First-principles data

| Crystal | Space group | System | Theory | Remark | Calculated bandgap [eV] | lab value |
|---|---|---|---|---|---|---|
| potassium chromium fluoride (KCr2F7) | Cmmm | - | HSE06 | not the ground state | 3.18 | - |
| Ge2H2Cl4 | P21/c | - | evGW0@r²SCAN | - | 7.34 | - |
| SrNbSe3 | Pm-3m | - | BLYP | - | 0.00 | - |
| magnesium lanthanum cobalt carbide (MgLa2CoC) | P4/mmm | at p = 2 GPa | HSE06 | - | 0.00 | - |
| Mn7Ru | Im-3m | - | PBEsol | - | 0.00 | - |
| Eu-Zn-Al compound Eu2Zn7Al | P-4m2 | - | PBEsol+SOC | - | 0.00 | - |
| titanium iridium germanide (TiIrGe) | P-6m2 | - | LDA | - | 0.00 | TiIrGe (Pnma): band gap 0 eV (a metal, no gap) |
| In2Cu2NiAuTi2 | P-4m2 | using the Zr2AuNiCu2In2 cell parameters | HSE06 | - | 0.00 | - |
| Ir-Ni-Sn compound IrNi2Sn | P4/mmm | - | HSE06 | - | 0.00 | - |
| rubidium magnesium arsenide (RbMgAs) | P4/nmm | - | HSE06 | - | 1.78 | - |
| cubic TaPb2ScO6 | Fm-3m | at p = 12 GPa | HSE06 | - | 3.65 | - |
| Ti3CrB4 | R-3m | - | PBEsol+DMFT | - | 0.00 | - |
| Mg-Ag compound Mg5Ag3 | Cmmm | - | LAK | - | 0.00 | - |
| anorpiment (As2S3) | P-1 | at 2 GPa | PBEsol+D3(BJ) | - | 1.02 | As2S3 (phase not stated) at ambient pressure: band gap 2.5 eV (single crystal, indirect, optical absorption) |
| GeSiO4 | P-421m | -1.6% (100) biaxial strain | LAK | - | 4.45 | - |
| Ta5W2 | C2/m | -1% biaxial strain in the (001) plane | SG4 | - | 0.00 | - |
| η-AuSn4 | Ccce | - | vdW-DF3-opt2 | - | 0.00 | - |
| PdCo2SiO4 | Fmm2 | - | HSE06 | - | 0.99 | - |
| sodium bismuth sulfide (NaBiS2) | Fddd | - | B3LYP | - | 1.69 | NaBiS2 (alloy, Fm-3m): band gap 1.4 eV (nanostructure, optical absorption) |
| ruthenium copper oxide (RuCu2O5) | I4mm | -1.6% (001) biaxial strain | LDA | - | 0.00 | - |
| In-Bi compound In4Bi | Cmce | - | BLYP | - | 0.00 | - |
| orthorhombic ZnCu2GeS4 | - | uniaxial [010] strain of -0.8% | HSEsol | - | 1.75 | unstrained ZnCu2GeS4 (orthorhombic, Pmn21): band gap 2.2 eV |
| Sc-V-In compound ScV2In4 | I4/mmm | at p = 8 GPa | TM | - | 0.00 | - |
| Ir-Cu-Al compound IrCu2Al4 | Cmmm | at p = 3 GPa | HSE06 | - | 0.00 | - |